formula; symmetry; system; experiment; theory; remark; result
tetragonal AgCuAsO₄; I-4; cadmium-on-silver substitution, site fraction 1/4; -; HISS; doubtful: the cell isn't fully relaxed; "theoretical widest gap near the Fermi level 2.536 eV; theoretical gap between filled and empty levels 0.049 eV; net spin moment of the cell 3 μB; largest spin moment on one atom 0.816 μB"
BeCu2SiS4; I-42m; Co substituting for Cu, 1 in 10; -; r2SCAN+rVV10; -; "theoretical widest gap near the Fermi level 0.693 eV; theoretical gap between filled and empty levels 0.693 eV"
rhombohedral Ti₃Si₅C₈; R3m; germanium-on-silicon substitution (site 1 of 5), doped with 5% germanium; -; DFT-PBEsol; -; "theoretical widest gap near the Fermi level 0.873 eV; theoretical gap between filled and empty levels 0.873 eV"
tetragonal Ga₂Se₂Te; I4₁md; aluminum-on-gallium substitution, site fraction 1/12; -; DFT-r2SCAN; -; "theoretical widest gap near the Fermi level 2.085 eV; theoretical gap between filled and empty levels 2.085 eV"
wurtzite-stannite Cu2HgGeS4; Pmn21; -; band gap = 1.6 eV (high-temperature orthorhombic); r2SCAN0; -; "theoretical widest gap near the Fermi level 2.176 eV; theoretical gap between filled and empty levels 2.176 eV"
orthorhombic Na₂PdSe₂; Cmc2₁; chlorine-on-selenium substitution (site 2 of 2), doped with 5% chlorine; -; DFT-PBEsol; -; "theoretical widest gap near the Fermi level 0.611 eV; theoretical gap between filled and empty levels 0.000 eV"
orthorhombic Fr₂TlTaO₄; Imm2; -; -; DFT-r2SCAN; -; "theoretical widest gap near the Fermi level 4.051 eV; theoretical gap between filled and empty levels 4.051 eV"
triclinic H₄CdCN₂OCl₂; P-1; bromine-on-chlorine substitution (2-fold site), site fraction 1/8; -; r2SCAN+D3(BJ); -; "theoretical widest gap near the Fermi level 4.273 eV; theoretical gap between filled and empty levels 4.273 eV"
ScAl4N5; I-4m2; neutral Sc vacancy, 50-atom cell; Al0.8Sc0.2N (alloy, P63mc): band gap = 5.0 eV (film, absorption edge from spectroscopic ellipsometry); DFT-HSE06; -; "theoretical widest gap near the Fermi level 1.447 eV; theoretical gap between filled and empty levels 1.108 eV; net spin moment of the cell 3 μB; largest spin moment on one atom 0.544 μB"
monoclinic In₃AlP₃Sb; Cm; -; -; mBEEF; -; "theoretical widest gap near the Fermi level 0.830 eV; theoretical gap between filled and empty levels 0.830 eV"
triclinic SnTiO₃; P-1; -; SnTiO3 (R-3): band gap = 1.82 eV (powder, diffuse reflectance); DFT (LDA); -; "theoretical widest gap near the Fermi level 1.050 eV; theoretical gap between filled and empty levels 1.050 eV"
trigonal CsScHgF₆; P312; neutral interstitial krypton atom, calculated in a cell of 27 atoms; -; DFT (LDA); -; "theoretical widest gap near the Fermi level 3.313 eV; theoretical gap between filled and empty levels 3.313 eV"